DFT results

PBE+D3(BJ) run on germanium disulfide (space group P4₂/nmc), ultrathin sheet, 2 layers thick finished: cleavage energy = 0.3 J/m2
GGA-PBEsol run on ZrSb, (001) film, about 8 Å thick, with Pb for the outermost Sb finished: mean distance to the nearest neighbour = 2.906 Å, height between the outermost atoms = 7.009 Å, distance from a replaced site to the nearest atom of the rest of the film = 2.960 Å
HSE06 hybrid DFT run on SbVC2 (space group R3m), sheet, 2 layers (remark: doubtful: the step to a band edge, which was taken from another method's bands, may not hold here) finished: ionization potential = 6.1 eV
r2SCAN meta-GGA run on yttrium hexaboride (space group Pm3̄m), La_Y, substituted fraction x = 1/8 finished: density of states within about 0.4 eV of the Fermi level = 0.121 states/eV per atom
GGA-PBEsol run on Ta-V compound Ta₂V (space group Fmmm), (001) surface, 13.3 Å thin film finished: surface energy = 2.5 J/m2
GGA-PBEsol run on ordered Mg₀.₂₅Zn₀.₇₅S (space group P3m1), neutral Va_Mg, cell size N_atoms = 32 finished: mean outward shift of the defect site's first shell of neighbours = -0.106 Å, largest shift of a host atom = 0.122 Å
GGA-PBEsol run on Th₂N₂BrCl (space group P2₁/m), Te_Br, substituted fraction x = 1/4 finished: substitution energy = 2.8 eV
PET-MAD-S 1.6 (machine-learned potential) run on ω-zirconium(0001) surface, 14.7 Å thin film finished: surface energy = 2.3 J/m2 [experiment: Zr (α (hcp), P63/mmc): mean surface energy = 1.9 J/m²]
DFT-LDA run on gallium aluminum arsenide (Ga₄Al₃As₇) (space group R3m), neutral Va_Ga (site 3 of 4), 56-site supercell, all Δμ = 0 relative to the elemental phases (remark: doubtful: it includes the strain energy of another functional's geometry) finished: formation energy = 3.4 eV
GGA-PBEsol run on ordered Sc₀.₆Al₀.₄N (space group C2/m) finished: hole mass (harmonic mean over directions) = 0.420 m_e
PET-OMAD-S (machine-learned potential) run on Sn₃GeSi₈ (space group C2) finished: formation energy = 0.1 eV/atom
HSE06 hybrid DFT run on MgGeAs2 (space group I-42d), (110) surface, 10.6 Å film finished: calculated smallest direct gap = 1.577 eV
DFT-LDA run on antimony phosphide (space group Aem2), ultrathin sheet, 2 layers thick finished: density of states within about 0.2 eV of the Fermi level = 0.082 states/eV per atom
PBEsol+D3(BJ) run on Li2CdSiGe2 (space group R3m), (11-20) surface, 8.7 Å film (remark: doubtful) finished: work function = 3.7 eV
SevenNet-0 (machine-learned potential) run on cubic lanthanum aluminate (space group Pm3̄m) finished: volume = 11 Å³/atom [experiment: volume = 11.08 Å³/atom (diffraction)]
GGA-PBEsol run on yttrium germanide (YGe₃) (space group Cmcm), (001) surface, 3.9 Å thin film finished: work function = 4.3 eV
GGA-PBE run on Hg5S2Se2Te (space group Imm2), (100) surface, 4.3 Å film finished: electron affinity = 4.2 eV
HSE06@PBE run on Ga₃Se₂S (space group Cm) finished: calculated band gap = 1.8 eV
SevenNet-0 (machine-learned potential) run on In₄TeSe₂S (space group P3m1), neutral Se_S (site 1 of 2), 48-site supercell, all Δμ = 0 relative to the elemental phases (remark: doubtful: it includes the strain energy of another functional's geometry) finished: formation energy = 0.0 eV
PBE+D3(BJ) run on rhombohedral SbI3 (space group R-3), sheet, 1 layer finished: electron affinity = 3.9 eV
GGA-PBEsol run on Ni₂Pt₆GeSi₃ (space group Pm) (remark: doubtful: it includes the strain energy of another functional's geometry) finished: energy of mixing from Ni8GeSi3 and Pt8GeSi3 in the Pm structure = 24.17 meV/atom
DFT-LDA run on α-PbO2-type tin dioxide(001) surface, 5.2 Å thin film finished: electron affinity = 6.8 eV [experiment: SnO2 (P42/mnm): electron affinity = 4.8 eV]
DFT-LDA run on C15 MgZn₂ (space group Fd3̄m), neutral Va_Mg, 24-atom simulation cell, Mg-rich chemical potentials (remark: doubtful) finished: formation energy = 1.7 eV
GGA-PBEsol run on InSe (space group Pnnm), (010) surface, 11.1 Å film finished: work function = 4.4 eV [experiment: InSe (R3m): work function = 4.5 eV ((001) face, XPS secondary-electron cutoff)]